Calculated properties

| Crystal | Space group | Case | observed | Method | Result |
|---|---|---|---|---|---|
| θ-aluminum(III) oxide | C2/m | at 3 GPa | Al2O3 (C2/m): a = 11.854, b = 2.904, c = 5.622 Å (neutron powder diffraction, on the paper's own axes); Al2O3 (θ, C2/m) at ambient pressure: density 3.56 g/cm³ (293 K) | DFT-r2SCAN | lattice constant a 11.72 Å; lattice constant b 2.896 Å; lattice constant c 5.598 Å; density 3.673 g/cm³; mean distance to the nearest neighbour 1.778 Å; shortest distance from O to its first shell of neighbours 1.748 Å |
| orthorhombic lead disulfide | Pnnm | - | - | DFT-r2SCAN | lattice constant a 5.421 Å; lattice constant b 7.047 Å; lattice constant c 4.421 Å; density 5.335 g/cm³; mean distance to the nearest neighbour 2.376 Å |
| rhombohedral InBNP | R3m | - | - | DFT-r2SCAN | lattice constant a 3.377 Å; lattice constant c 16.91 Å; density 5.090 g/cm³; mean distance to the nearest neighbour 1.816 Å; shortest distance from B to its first shell of neighbours 1.524 Å; longest distance from B to its first shell of neighbours 1.524 Å |
| orthorhombic Pd4Au | Fmmm | - | - | DFT-r2SCAN | lattice constant a 3.944 Å; lattice constant b 3.941 Å; lattice constant c 19.86 Å; density 13.40 g/cm³; mean distance to the nearest neighbour 2.767 Å; mean distance from Au to its 12 nearest neighbours 2.830 Å |